Ga2Te5 in #87 (uniaxial strain ε = +2% along [100]) was studied in mBJ (remark: doubtful), where its direction-averaged hole mass mh (harmonic mean) equals 0.514 m₀.
VTiW2O8 in #65 was studied in PET-OMat-S (machine-learned potential) (remark: not the ground state; doubtful: it relaxed to a cell whose proportions differ from the given one's by over 8%), where its Hill-averaged shear modulus GH equals 91.26 GPa, its Hill-averaged Young's modulus equals 237.0 GPa, its ν (Hill average) equals 0.299, its longitudinal sound velocity vl (polycrystalline) equals 6.666 km s⁻¹, its transverse sound velocity vt of the polycrystalline aggregate equals 3.572 km s⁻¹ and its Debye temperature ΘD from the average sound velocity equals 526.2 K.
Within HSE, AlAsSSe3 in P1 is found to have a mean atomic volume of 27.6 Å³ per atom.
Within r²SCAN, In4Te3 in #58 (-1.5% (100) biaxial strain) is found to have a mean atomic volume of 32.4 Å³ per atom. When unstrained In4Te3 (Pnnm) is measured, the volume is 31.62 Å³/atom (diffraction).
Within GGA-PBEsol, Ni3FeMn4 in #47 (uniaxial strain ε = +1% along [010]) is found to have a longest Ni–neighbour distance in the first coordination sphere of 2.883 Å and an average lateral strain of -0.307 %.
Ga4AlAsBi4 in #44 was studied in PET-OMat-S (machine-learned potential), where its B0 equals 38 GPa.
Within HSE, Al2In2P3Sb in #160 is found to have a computed E_gap of 0.33 eV.
Within GGA-PBEsol, brownmillerite Sr2In2O5 in Ima2 (-1.5% uniaxial strain along [010]) is found to have a strain energy of 1.441 meV/atom and a longitudinal stress in uniaxial tension (+) or compression (−) of -1.852 GPa.
Within MACE-MPA-0 (machine-learned potential), Pd3Te8 in #148 is found to have a B0 of 31 GPa.
Within HSE06+D3, Ga2InTeSe2 in #156 (at 1.5 GPa) is found to have a computed Eg^dir of 0.909 eV.
Within GGA-PBEsol, InAgTe2 in #156 (-0.8% (0001) biaxial strain) is found to have a mean atomic volume of 32.9 Å³ per atom. Experiment gives unstrained InAgTe2 (I-42d) a volume of 33.02 Å³/atom (diffraction).
AlCoRhMn in #216 was studied in LDA, where its mean atomic volume equals 11.9 Å³ per atom.
Within optPBE-vdW, ZnAuPtNi in #123 (magnetic ordering: ferromagnetic) is found to have an E_form of -0.21 eV/atom.
Within HSE, MoPt4 in I4/mmm is found to have a computed E_gap of 0.00 eV.
GaPO4 in #88 (at 6 GPa) was studied in PET-OMat-S (machine-learned potential), where its mean atomic volume equals 10.7 Å³ per atom. In the lab, GaPO4 (P3121) at ambient pressure shows a volume of 12.74 Å³/atom (293 K, diffraction).
Sn4CuAg4Au in #6 (+1% (100) biaxial strain) was studied in r²SCAN, where its computed E_gap equals 0.00 eV.
Within PET-MAD-S 1.6+D3(BJ) (machine-learned potential), Ga7P2As3Sb2 in #8 (at 2 GPa) is found to have a mean atomic volume of 22.6 Å³ per atom.
Co3Ti5 in #123 was studied in PET-OMat-S (machine-learned potential), where its mean atomic volume equals 14.0 Å³ per atom.
Within GGA-PBEsol, PdNi3Au3In3 in P3m1 (-1.6% biaxial strain in the (0001) plane) is found to have a mean atomic volume of 16.6 Å³ per atom.
Within GGA-PBEsol, CoZr2As2 in #194 is found to have a mean atomic volume of 16.9 Å³ per atom.
WZnSe4 in #18 was studied in GGA-PBEsol, where its mean atomic volume equals 22.0 Å³ per atom.
Within r²SCAN, Fe3Si in Fm-3m is found to have a magnetic moment of 1.64 Bohr magnetons per atom. In the lab, it shows a saturation moment per atom of 1.15 μB (D0_3, polycrystal, 300 K, MPMS magnetometry).
KB2SbO6 in R-3 was studied in optB88-vdW, where its mean atomic volume equals 12.8 Å³ per atom. In the lab, KB2SbO6 (Cc) shows a volume of 12.15 Å³/atom (293 K, diffraction).
pseudocubic In2CdSe4 (using the MgIn2Se4 cell parameters) was studied in GGA-PBEsol, where its Hill-averaged shear modulus GH equals 16.64 GPa, its Hill-averaged Young's modulus equals 43.17 GPa, its c11 equals 50.90 GPa, its c12 equals 34.05 GPa and its c13 equals 27.20 GPa.